| crystal | space group | case | method | mean atomic volume [Å^3/atom] | experiment |
|---|---|---|---|---|---|
| AgNi | Pm-3m, #221 | - | DFT (PBEsol) | 13.4 | - |
| hexagonal Mo5Si3 | - | -1% axial strain in the [0001] direction | DFT (r2SCAN) | 14.4 | unstrained Mo5Si3 (I4/mcm): volume 14.17 Å³/atom (diffraction) |
| InSc2YN4 | P4mm, #99 | -1.5% (001) biaxial strain | DFT (r2SCAN) | 12.4 | - |
| Cu3Sr2O4I2 | I4/mmm, #139 | - | MACE-MPA-0 (machine-learned potential) | 20.3 | - |
| Sn2Ge5Si | I-42m, #121 | - | GFN1-xTB (tight binding) | 25.7 | - |
| GaIn3Te4 | P3m1, #156 | +2% (0001) biaxial strain | PBE+D3(BJ) | 34.9 | - |
| NiPdGe2 | Pmn2_1, #31 | +0.5% axial strain in the [001] direction | DFT (r2SCAN) | 14.8 | - |
| Zr3CN2 | C2/m, #12 | +2% axial strain in the [100] direction | SevenNet-l3i5 (machine-learned potential) | 12.7 | - |
| Pt | Fm-3m | at 15 GPa | DFT (r2SCAN) | 14.6 | Pt (Fm-3m) at ambient pressure: volume 15.08 Å³/atom (diffraction) |
| SnAuNi2 | Cmcm, #63 | -1.2% axial strain in the [100] direction | DFT (PBEsol) | 14.2 | - |
| BiGaMo6 | Pm-3, #200 | - | PET-OMAD-S (machine-learned potential) | 15.9 | - |
| Mo3WN2 | Imm2, #44 | - | DFT (PBE) | 12.3 | - |
| ScY3O6 | R3, #146 | -0.5% (10-10) biaxial strain | DFT (PBEsol) | 13.4 | - |
| Al3NPAs | P3m1 | - | r²SCAN+D4 | 17.4 | - |
| W3MoO12 | P4 | -1.5% biaxial strain in the (001) plane | DFT (PBE) | 13.9 | - |
| Cu2Cd3MgO6 | P3m1, #156 | - | DFT (PBEsol) | 13.4 | - |